DFT results

* rhombohedral CuTaO3 (space group R-3c), element: O: r2SCAN avg. screening shift (O 1s) 1.04 eV
* rhombohedral Li3Al2 (space group R-3m): rev-vdW-DF2 heat of formation -0.2 eV per atom
* trigonal LiCaCu2Sb2 (space group P-3m1): r2SCAN r2SCAN plasma frequency 3.71 eV, line resistivity at 8 nm linewidth and 300 K (square cross-section, r2SCAN) 43.7 uOhm cm, phonon contribution to the resistivity at 77 K (Ziman formula, r2SCAN meta-GGA) 5.46 uOhm cm, phonon-limited temperature coefficient of resistivity α (300 K) 0.35 % per K, r2SCAN Drude scattering time τ at 300 K 12.7 fs, ratio of the largest to the smallest principal resistivity calculated with r2SCAN 1.8
* hexagonal NaBaPt2P2 (space group P-6m2): PBEsol heat of formation -0.8 eV per atom
* cubic Zr4Ni3AuPb4 (space group P-43m): r2SCAN heat of formation -0.4 eV per atom
* rhombohedral MgGaCl3 (space group R-3): vdW-DF3-opt2 magnetic moment per atom 0.0 μB/atom
* monoclinic NaPb2SbTe4 (space group Cm): r2SCAN+rVV10 cell volume per atom 33 Å³ per atom
* tetragonal ZnInGaTe4 (space group I-4): r2SCAN+rVV10 mass per unit volume 5.64 g/cm³, cohesive energy (E_coh) 2.94 eV per atom
* monoclinic SnH2·NH3·H2O (space group P21): r2SCAN+rVV10 mass per unit volume 2.44 g/cm³, decomposition energy ΔEd (compound minus competing phases) 83 meV per atom, cohesive energy (E_coh) 3.14 eV per atom
* tetragonal Zr4CuP (space group P4/mcc): r2SCAN calculated bandgap energy 0.0 eV
* rhombohedral Rb2KMoO3F3 (space group R3), wavelength: 1064: crystal optics for second-harmonic generation (r2SCAN's bands, shifted to HSE06's gap) birefringence at 1064 nm 0.051, minimum phase-matchable second-harmonic wavelength λSH 277 nm
* tetragonal ZnBe4S5 (space group I-4), temperature: 900, bands: hse06, carriers: holes, doping: 19: strained cells' stresses (r2SCAN) longitudinal elastic constant cl (input to AMSET) 174 GPa
* monoclinic Na2Tl2P2S6 (space group C2/m): r2SCAN+rVV10 electron density-of-states effective mass 0.58 m0, lightest principal electron mass 0.35 m0, m*e along the heaviest axis 1.46 m0, splitting between the lowest and next conduction bands at the conduction band minimum 1.16 eV, density of states effective mass of holes mdh 2.07 m0, mh* along the lightest direction 0.41 m0
* cubic Ti3In (space group Pm-3n): PBEsol magnetic moment per atom 0.0 μB/atom
* Sc2Zr2MoTc7 (space group R3m): isotropic Eliashberg theory in PBEsol superconducting critical temperature Tc from the isotropic Eliashberg equations 12.8 K
* SbOF (space group P212121): r2SCAN+D4 decomposition energy ΔEd (compound minus competing phases) 27 meV per atom
* BiSbAsF9 (space group C2): r2SCAN, an upper bound polar well depth 61.4 meV per atom, polarization switching barrier 61.4 meV per atom
* BiInS2Cl2 (space group P21/m): HSE06 calculated bandgap energy 2.7 eV
* rhombohedral Ti2AsTe2 (space group R-3m): rev-vdW-DF2 heat of formation -0.8 eV per atom
* Hf3IrAu2Al3 (space group P3m1): r2SCAN magnetic moment per atom 0.0 μB/atom
* hexagonal NaSrSb (space group P-62m): r2SCAN mass per unit volume 4.03 g/cm³, decomposition energy ΔEd (compound minus competing phases) -75 meV per atom, cohesive energy (E_coh) 2.84 eV per atom
* rhombohedral perovskite cesium germanium triiodide: HSE06 calculated bandgap energy 1.1 eV; vs experiment: band gap 1.51 eV (20 K, band-edge photoluminescence peak)
* monoclinic barium azide (Ba(N3)2) (space group C2/m): r2SCAN magnetic moment per atom 0.0 μB/atom
* cubic Li2ScIn (space group Fm-3m): PBEsol logarithmically averaged phonon energy ħω_log 18.0 meV, product λ⟨ω²⟩ of EPC constant and mean square phonon frequency 79 meV²
* hexagonal Ta2WB6 (space group P6/mmm): r2SCAN width of the energy window where the principal components of Re ε differ in sign 0.00 eV, C* 2, lightness L* 89, a* (redness/greenness) -2, yellowness (b*) 1, minimum ħω_p over polarizations 6.86 eV
* InGa3AsP3 (space group Amm2): HSE06 calculated Eg (direct) 1.40 eV
* monoclinic niobium dioxide chloride (NbO2Cl) (space group P21/m): optB86b-vdW cell volume per atom 18 Å³ per atom
* rhombohedral Ga4GeSiS4 (space group R3m): r2SCAN+D4 (remark: or more) hole effective mass in the heaviest direction 50 m0
* Hf2BSe MAX phase: LDA mass per unit volume 11.57 g/cm³, density of states at the Fermi level 0.44 per eV per atom
* monoclinic ZnSi3P4 (space group P2/m), temperature: 300: Boltzmann equation in PET-MAD, on a structure that the potential relaxed and DFT didn't isotropic average of the lattice thermal conductivity κl at 300 K from MLP-based BTE calculations 14.63 W/m-K, MLIP-BTE lattice thermal conductivity κL in the best-conducting direction at 300 K 27.82 W/m-K, min. principal κL (300 K, BTE, MLIP) 3.83 W/m-K, MLIP-based Boltzmann-transport lattice thermal conductivity anisotropy (highest/lowest direction) at 300 K 7.26, orientation-averaged phonon thermal conductivity at 300 K excluding phonon-isotope scattering (BTE with MLIP force constants) 15.01 W/m-K, avg. phonon linewidth/frequency (300 K, BTE, ML potential) 0.7 %
* tetragonal Li3AgCr2O8 (space group P-4): HSE06 calculated Eg (direct) 3.39 eV
* tetragonal BaPdGe3 (space group I4mm): r2SCAN heat of formation -0.6 eV per atom